First-principles data

[DFT-PBEsol] Au substituting for Si at the Σ19 (331)[1-10] symmetric tilt grain boundary in diamond-cubic Si, charge state q = 0, one solute per 0.97 nm² of boundary (remark: not checked against measurements): minimum segregation energy over all sites, relative to a substitutional site in bulk Si (negative if bound) = -0.67 eV
[HSE06-D3//r2SCAN+rVV10] CF₂(ads) on bare β-phase Ga₂O₃(010), undissociated, 0.73 molecules/nm² (remark: not checked against measurements; the surface is metastable, as it has a lower form; at best metastable, as a reacted form is lower in r2SCAN+rVV10; a bond of the surface opens): adsorbate binding energy Eb (more negative = stronger binding) = -2.67 eV
[PBEsol on r2SCAN+rVV10 geometries] CaTiO₃ with the perovskite structure, orthorhombic Pnma, fully relaxed, pseudocubic setting with a ≤ b ≤ c (remark: not checked against measurements): average a-axis dynamical effective charge of calcium = 2.41 e, average Born dynamical charge of Ca along b = 2.45 e, mean Z*cc(Ca) = 2.45 e, average a-axis dynamical effective charge of titanium = 7.02 e, average Born dynamical charge of Ti along b = 6.99 e, mean Z*cc(Ti) = 6.99 e
[RPBE//rev-vdW-DF2] reaction Ru(CH2CHCHCH2)(PhEt)* + O* → Ru(CH2CHCHCH2)* + cyclo[C(CH2CH3)CH(O)CHCHCHCH]* on Ru(10-15), PhEt: ethylbenzene (remark: this method puts whole depositions too far uphill): reaction energy with each species adsorbed separately = 0.17 eV
[DFT (r2SCAN)] MgNiGe (Pnma), axes b < a < c: unit-cell parameter a = 6.451 Å, cell parameter along the b axis = 4.043 Å, unit-cell parameter c = 6.879 Å [lab value: a = 6.474, b = 4.072, c = 6.943 Å (orthorhombic TiNiSi type, 300 K, Pnma setting, X-ray diffraction, on the paper's own axes)]
[PW6B95-D3(BJ)//ωB97X-D3(BJ)] the reactant complex of the gas-phase reaction HCl + SiH(NH2)3 → H2 + SiCl(NH2)3, singlet; second reactant: a molecular model of a hydride on nitride; surface modeled: silicon nitride (remark: not checked against measurements): ΔH(298 K) relative to separated reactants = -30.2 kJ mol⁻¹
[transition-state theory on rev-vdW-DF2//r2SCAN+rVV10] bare Cu(111), reaction HfCp(NMe2)3 → Hf(C5H5)(NMe2)2* + NMe2* (HfCp(NMe2)3 = (cyclopentadienyl)tris(dimethylamido)hafnium) at a full inhibitor layer of hexafluoroacetylacetone (enol) (bound by Hhfac → C5HO2F6* + ½ H2; 2.7 per nm²), 1.48 nm² cell, gas at 10 Pa (remark: not checked against measurements; from a constrained structure, not a true saddle; the inhibitors move aside, over an unknown barrier; with estimated vibrations): log10 of the surface reaction rate constant relative to the adsorbed state, k in s⁻¹, T = 250 °C = -18.0
[PBE0-D3(BJ) on r2SCAN+rVV10 geometries] OSG network (SiCOH) of composition Si₃₂C₁₆O₄₈H₃₂ whose bridging units are 25% CH₂, one CH4 molecule, at the minimum-energy site of one simulation cell, centre 2.9 Å from the closest atom of the guest-free glass, closest contact H···H = 2.57 Å (remark: not checked against measurements; the glass is a bond-switching model): incorporation energy relative to the isolated gas species (negative if bound) = -0.35 eV
[scalar-relativistic r2SCAN] isolated neutral Rh–Ir atom pair, lowest electronic state found, unrestricted calculation: expectation value of the total spin-squared operator S² at r = 1.5 Å = 2.01, expectation value of the total spin-squared operator S² at r = 1.6 Å = 2.01, expectation value of the total spin-squared operator S² at r = 1.8 Å = 2.13, expectation value of the total spin-squared operator S² at r = 2 Å = 6.04, expectation value of the total spin-squared operator S² at r = 2.2 Å = 6.05
[PW6B95-D3(BJ)//ωB97X-D3(BJ)] pre-reactive complex for the oxidative addition reaction CuCl + NH₃ → CuH(NH₂)Cl in the gas phase, multiplicity = 1 (remark: not checked against measurements): ΔH(298 K) relative to separated reactants = -157.6 kJ mol⁻¹
[PBEsol on HSE06 geometries] monoclinic HfO2 (P21/c), C on O's site next to Si on Hf's site, charge +1, spin 1/2, on the O site with 4 Hf at a mean 2.20 Å, about C1 symmetry, nucleus: O with 1 C at 1.44 Å and 3 Hf at 2.12 to 2.37 Å, 1.44 Å from the atom with the most spin (remark: this charge is never the stable one): a_iso(¹⁷O) = -6.19 MHz, axial component of the ¹⁷O hyperfine tensor, (A∥ − A_iso)/2 = -19.6 MHz, ¹⁷O nuclear quadrupole coupling e²Qq/h = -6.82 MHz, Voronoi spin population of the atom = 0.116 electrons
[HISS] dangling bond on a Ge atom back-bonded to three O atoms near the interface between nitrided GeO₂ and Ge(001), 5.1 Å from interface 1 on the amorphous GeO₂ side, EF at the valence-band top of Ge, relative to molecular H₂ (remark: one site in one model; not checked against measurements): E_f from the H-passivated site, q = 0 = 1.45 eV, E_f from the H-passivated site, q = -1 = 2.16 eV